First-principles data

When unstrained AlAs (zinc blende, F-43m) is measured, the highest zone-centre phonon is 363 cm⁻¹ (Raman). Within r²SCAN, aluminum arsenide (using the AlP cell parameters) (remark: without LO-TO splitting) is found to have an ω_max(Γ) of 404 cm⁻¹.
La2FeAlO6 (P4/mmm) (at 3 GPa) was studied in PBE, where its cell length a equals 3.803 angstrom, its c-axis length equals 7.671 angstrom, its ρ equals 6.835 g cm⁻³, its nearest-neighbor distance averaged over all atoms equals 2.053 angstrom, its d_min(La–first shell) equals 2.689 angstrom and its longest La–X distance (X = first-shell neighbor) equals 2.702 angstrom.